Calculated properties

crystal; space group; method; incompressibility [GPa]; expt.
rock-salt RbBr; Fm-3m; HSE; 13; bulk modulus 13 GPa (NaCl structure, 298 K, adiabatic)
MnAl₂O₄ spinel; Fd3̄m, No. 227; SCAN; 202; bulk modulus 200 GPa (single crystal, Brillouin scattering)
sphene (CaTiSiO₅); C2/c, No. 15; HSE06, Reuss's bound, as under hydrostatic pressure; 130; bulk modulus 131.4 GPa (titanite structure, A2/a, isothermal, high-pressure phase, fit to data above 3.6 GPa, K' fixed at 4, high-pressure X-ray diffraction)
rocksalt EuSe; -; PET-OMat, Reuss's bound at 300 K, on a structure that the potential relaxed and DFT didn't; 40; bulk modulus 52 GPa (high-pressure compression)
lanthanum boride LaB₆; Pm3̄m, No. 221; optB86b-vdW; 176; bulk modulus 170 GPa (single crystal, 200 K, ultrasonic)
chalcopyrite AgGaS2; I-42d; RPBE; 51; bulk modulus 66.8 GPa
NaVSi2O6; C2/c; r2SCAN+rVV10; 127; bulk modulus 114.7 GPa (single crystal, single-crystal XRD in diamond-anvil cell to 11 GPa)
Y-124 (Ba₂YCu₄O₈); -; r2SCAN, Reuss's bound, as under hydrostatic pressure; 111; bulk modulus 120 GPa (adiabatic)